At the HSE06 level, ordered Mg₀.₂₅Hg₀.₇₅Se (I-42m) shows a calculated band-gap energy of 0.75 eV.
At the PBEsol+D3 level, Cs₂YbCl₄ (I4/mmm) (+1.5% isotropic strain within the (001) plane) shows a calculated band-gap energy of 0.17 eV.
At the r²SCANh level, ScSbNi₂O₆ (R3) (-1% isotropic strain within the (11-20) plane) (remark: not the ground state) shows a calculated band-gap energy of 3.90 eV.
According to PBEsol+SOC, Mo₂SnS₆ (P-3m1) has a calculated band-gap energy of 0.00 eV.
At the GW (G0W0 from r²SCAN) level, BaGeAs₂O₈ (C2/m) (-3% isotropic strain within the (001) plane) shows a calculated band-gap energy of 6.14 eV.
At the vdW-DF3-opt2 level, Al₂Ga₂N₃As (Cm) shows a calculated band-gap energy of 0.00 eV.
According to HSE06, Y₂SiMoO₈ (I-4) (at the lattice parameters of Y₂GeMoO₈) has a calculated band-gap energy of 3.79 eV.
According to HISS+SOC, TaPt₂SSe₅ (P3m1) (at 1 gigapascals) has a calculated band-gap energy of 0.00 eV.
In the lab, unstrained Si3N4 (c (cubic), Fd-3m) shows a band gap of 4.8 eV. At the M06 level, γ-trisilicon tetranitride (Fd-3m) ([001] axis strained uniaxially by +2.4%) shows a calculated band-gap energy of 5.53 eV.
At the PBEsol level, Zr₄AlAsN₂ (P-6m2) shows a calculated band-gap energy of 0.00 eV.
Measurements on Al0.75Ga0.25N (alloy, wurtzite, P63mc) find a band gap of 5.25 eV (film, 300 K, deep-UV photoluminescence). At the r2SCAN level, ordered Al₀.₇₅Ga₀.₂₅N (P-43m) shows a calculated band-gap energy of 4.00 eV.
In experiments on FeCo2Ga (Fm-3m), the band gap is 0 eV (metallic, no gap). At the HISS level, full-Heusler FeCo₂Ga shows a calculated band-gap energy of 0.00 eV.